Q: What does HSE06+D3 give for BiNO2F6 (Cmmm) (at 6 GPa)?
A: The V/N is 12 Å3/atom.

Q: What does DFT (PBEsol) give for AgGaGeSe<sub>4</sub> (I-4) (-1.2% uniaxial strain along [100])?
A: The V/N is 24 Å3/atom.

In the lab, unstrained V2B3 (Cmcm) shows a volume of 8.41 Å³/atom (diffraction).
Q: What does PET-OMat-S (machine-learned potential) give for V<sub>2</sub>B<sub>3</sub> (Cmcm) (+3% uniaxial strain along [100])?
A: The V/N is 9 Å3/atom.

Q: What does OFR2 give for CaRuPb2O6 (R-3)?
A: The V/N is 14 Å3/atom.

Task: estimate the SOGGA result for Nb<sub>4</sub>CN<sub>2</sub> (I-4m2).
Answer: V/N 12 Å3/atom

Task: estimate the r²SCAN+SOC result for Rh<sub>2</sub>PtIn (P4/mmm).
Answer: V/N 15 Å3/atom

Task: estimate the r²SCAN+rVV10+SOC result for Pb7SnS8 (Fm-3m).
Answer: V/N 26 Å3/atom

Task: estimate the r²SCAN+rVV10 result for ZrIr<sub>2</sub>Pt (P4/mmm).
Answer: V/N 16 Å3/atom

Task: estimate the BEEF-vdW result for HfTiSi (Ima2).
Answer: V/N 17 Å3/atom

Task: estimate the r²SCAN+D3(BJ) result for In<sub>4</sub>Se<sub>2</sub>S (R-3m) (at 1.5 GPa).
Answer: V/N 24 Å3/atom

Task: estimate the DFT-LDA result for MgCd<sub>4</sub>Se<sub>2</sub>Te<sub>3</sub> (R3m) (at 2 GPa).
Answer: V/N 30 Å3/atom

Task: estimate the PET-MAD-S 1.6 (machine-learned potential) result for In2S2Se (I41md).
Answer: V/N 31 Å3/atom

Task: estimate the DFT (PBEsol) result for NiAgCu<sub>3</sub> (Imm2) (-1.5% biaxial strain in the (001) plane).
Answer: V/N 12 Å3/atom

Q: What does HSE12s+SOC give for In<sub>3</sub>AlS<sub>6</sub> (R3)?
A: The V/N is 21 Å3/atom.

Task: estimate the r²SCAN0 result for Cd<sub>3</sub>HgSe<sub>4</sub> (I-42m).
Answer: V/N 29 Å3/atom

Measurements on unstrained TiPdGe (P-62m) find a volume of 15.52 Å³/atom (293 K, diffraction).
Q: What does revPBE0 give for TiPdGe (F-43m) (+1.5% biaxial strain in the (110) plane)?
A: The V/N is 18 Å3/atom.